At the DFT (PBE) level, RuNi3Ge3Si (space group Pm, #6) (under biaxial strain of +2.4% in the (001) plane) shows a cell volume per atom of 14 Å³/atom.

At the GFN1-xTB (tight binding) level, GeSi5 (space group Imm2, #44) (at 4 gigapascals) shows a cell volume per atom of 21 Å³/atom.

According to DFT (r2SCAN), PbRuO3 (space group Pm-3m, #221) has a cell volume per atom of 12 Å³/atom.

At the PET-MAD-S 1.6 (machine-learned potential) level, Ruddlesden-Popper strontium orthostannate (space group I4/mmm, #139) (under biaxial strain of -1.5% in the (001) plane) shows a cell volume per atom of 15 Å³/atom.

According to DFT (PBEsol), LaRhGe3 (space group I4mm, #107) has a cell volume per atom of 19 Å³/atom.

According to DFT (PBE), ordered Hf0.25Ti0.75N (space group C2/m, #12) (under biaxial strain of +1.5% in the (001) plane) has a cell volume per atom of 10 Å³/atom.

At the DFT (PBE) level, ordered Sn0.25Ge0.5Si0.25O2 (space group P2, #3) shows a cell volume per atom of 10 Å³/atom.

In experiments on unstrained Na3CuO3 (Cmce), the volume is 12.85 Å³/atom (diffraction). According to DFT (PBEsol), Na3CuO3 (space group P42/mnm, #136) (under biaxial strain of -1.5% in the (110) plane) has a cell volume per atom of 13 Å³/atom.

At the DFT (PBEsol) level, LiScAs2O7 (space group C2) (+1.2% uniaxial strain along [100]) shows a cell volume per atom of 13 Å³/atom.

In the lab, unstrained MoN (P63mc) shows a volume of 10.01 Å³/atom (diffraction). According to SevenNet-l3i5 (machine-learned potential), δ-MoN (space group P63mc) (+1.5% biaxial strain in the (0001) plane) has a cell volume per atom of 10 Å³/atom.

According to DFT (PBEsol), V3Si4As2 (space group C222, #21) has a cell volume per atom of 13 Å³/atom.

At the DFT (PBE) level, Fe6PtGe (space group P4/mmm, #123) (uniaxially strained by -2.4% along [001]) shows a cell volume per atom of 12 Å³/atom.